First-principles data

HSE06 gives the (10-10) surface of IrTiSc (#189) (9.4 Å thick) a DOS near E<sub>F</sub> (about ±0.2 eV) of 0.614 states/eV per atom. HSE06 gives the O<sub>i</sub><sup>0</sup> defect in Al<sub>3</sub>Ga<sub>3</sub>InSb<sub>7</sub> (#1) (supercell of 28 atoms) a calculated largest eigenvalue gap in the neighborhood of the Fermi level of 1.131 eV and a calculated occupied-unoccupied gap of 1.131 eV. PBEsol gives a film, in (10-10) orientation, of AgAu<sub>5</sub> (~9 Å slab cut parallel to the {11-20} planes of the hexagonal parent structure) a work function φ of 5.11 eV. r2SCAN gives the (110) surface of RuH (Fm-3m) (5.6 Å film) an extent of the slab's atomic coordinates along the surface normal of 4.394 Å and a minimum interatomic distance of 1.927 Å. PBEsol predicts that Ni<sub>5</sub>Pt<sub>2</sub>Fe<sub>2</sub>Mn (#12) has a cell length a of 7.995 Å, a cell length b of 3.655 Å and a unit cell dimension c of 8.131 Å. PBEsol+U gives the (100) surface of ZnTe (zinc telluride) (#59) (8.6 Å thick) a calculated direct gap E<sub>g</sub>,dir of 1.867 eV. In the lab, bulk ZnTe (cubic, F-43m) shows a band gap of 2.26 eV (300 K). r²SCAN+rVV10 gives Pt<sub>3</sub>TeS<sub>4</sub>Se (#146) an atomic volume of 20.2 Å³/atom. HSE06 predicts that the Vac<sub>Mg</sub><sup>0</sup> defect in Mg<sub>2</sub>SeTe (#166) (supercell of 52 atoms) has a calculated largest eigenvalue gap in the neighborhood of the Fermi level of 1.181 eV and a calculated occupied-unoccupied gap of 0.000 eV. rMS-RPBEl predicts that the (110) surface of Mg2La8In (C2/m) (10.4 Å film) has a DOS near E<sub>F</sub> (about ±0.2 eV) of 1.387 states/eV per atom. PBEsol predicts that the (100) surface of β-molybdenum digermanide (6.6 Å thick) has a DOS near E<sub>F</sub> (about ±0.2 eV) of 0.771 states/eV per atom. HSE06 predicts that the H<sub>O</sub> defect (site 1 of 2) in SiO<sub>2</sub> (silica) (#72) (1/36 substitution) has a cell length a of 5.187 Å, a cell length b of 10.93 Å, a unit cell dimension c of 8.958 Å, a ⟨d⟩ from the doped site to its 2 NNs of 1.822 Å and a relative change in volume per atom of 3.671 %. LDA predicts that the Al<sub>Zn</sub> defect (site 6 of 8) in Zn<sub>8</sub>S<sub>5</sub>Te<sub>3</sub> (#8) (12.5% Al doping) has a calculated largest eigenvalue gap in the neighborhood of the Fermi level of 0.648 eV and a calculated occupied-unoccupied gap of 0.000 eV. PBEsol predicts that V<sub>2</sub>CaSr<sub>2</sub>O<sub>7</sub> (#38) (remark: doubtful: the cell and its end members may not have kept one structure) has a Sr<sub>3</sub>V<sub>2</sub>O<sub>7</sub>–Ca<sub>3</sub>V<sub>2</sub>O<sub>7</sub> mixing energy (I4/mmm endmembers as reference) of 9.445 meV atom⁻¹. r2SCAN predicts that the (110) surface of InAu<sub>4</sub>Sc<sub>5</sub> (#123) (9.5 Å thick) has an average nearest-neighbor distance ⟨d<sub>NN</sub>⟩ of 2.841 Å, an extent of the slab's atomic coordinates along the surface normal of 7.344 Å and a minimum interatomic distance of 2.766 Å. r2SCAN predicts that the Sb<sub>Sn</sub> defect in SnTiTe<sub>4</sub> (#82) (1/5 substitution) has a cell length a of 6.264 Å, a unit cell dimension c of 11.56 Å, a ⟨d⟩ from the doped site to its 4 NNs of 2.831 Å and a relative change in volume per atom of 0.056 %. PBEsol+DMFT predicts that the (110) surface of SnFeMnTa (#216) (8.6 Å thick) has a maximum long-time d-shell magnetic moment in the paramagnetic phase of 3.056 Bohr magnetons and a largest unscreened (instantaneous) d-shell local moment of 3.312 Bohr magnetons. HSE06 predicts that the (10-10) surface of AlPdTi (#194) (15.4 Å thick) has a calculated band-gap energy of 0.00 eV. HISS gives Cu2ZrS3 (P21/m) a calculated direct gap E<sub>g</sub>,dir of 1.860 eV. HSE06 predicts that hexagonal GaYO<sub>3</sub> (#185) has a formation energy of -2.91 eV per atom. r²SCAN+D3(BJ)-ATM+SOC gives the Vac<sub>Sb</sub><sup>0</sup> defect in Sn<sub>3</sub>Sb<sub>2</sub>As (#139) (vs. pure elements, 30 atoms/cell) (remark: doubtful: it includes the strain energy of another functional's geometry) a ΔE<sub>f</sub> of 1.04 eV. HSE12s gives CdHgZn3Te5 (Cm) an effective mass of electrons of 0.10 m0. PBEsol predicts that Nb6Mo (C2/m) has a lowest optical phonon frequency at Γ (imaginary shown as negative) of 98.98 cm⁻¹. HSE06+D3(BJ) predicts that PtTeSe4 (C2/m) has a calculated band-gap energy of 0.00 eV. HSE06 gives the Al<sub>Hg</sub> defect in HgCd<sub>2</sub>Te<sub>3</sub> (#9) (1/6 substitution) (remark: doubtful) a substitutional energy of 0.40 eV. HSE06 predicts that the Vac<sub>Ta</sub><sup>0</sup> defect in PdNbTa (#129) (vs. pure elements, 24 atoms/cell) (remark: doubtful: it includes the strain energy of another functional's geometry) has a ΔE<sub>f</sub> of 3.35 eV. HSE12s predicts that the (10-10) surface of CrV<sub>5</sub> (#194) (4.3 Å thick) has a work function φ of 4.08 eV. EV93 gives KTaO3 (Pm-3m) a calculated largest eigenvalue gap in the neighborhood of the Fermi level of 2.451 eV and a calculated occupied-unoccupied gap of 2.451 eV. In the lab, KTaO3 (Pm-3m) shows a band gap of 3.5 eV (powder, diffuse reflectance). HISS predicts that the Ag<sub>Cd</sub> defect (site 3 of 3) in HfGa<sub>2</sub>Cd<sub>3</sub>O<sub>8</sub> (#1) (1/6 substitution) (remark: doubtful) has a calculated largest eigenvalue gap in the neighborhood of the Fermi level of 2.171 eV. HSE06 gives the (110) surface of Pd<sub>2</sub>RuHf<sub>3</sub> (#123) (9.0 Å thick) a DOS near E<sub>F</sub> (about ±0.2 eV) of 0.489 states/eV per atom. PBEsol predicts that the (100) surface of Hf3C2O (C2/m) (4.9 Å film) has a calculated band-gap energy of 0.00 eV. SevenNet-0 (machine-learned potential) predicts that the (100) surface of RbICl (P-1) (4.6 Å film) has an E<sub>surf</sub> of 0.12 J/m2. r²SCAN+rVV10 gives a neutral Rb vacancy in RbTlClBr (P4/mmm) (32-atom cell, from the pure elements) a ΔE<sub>f</sub> of 4.62 eV.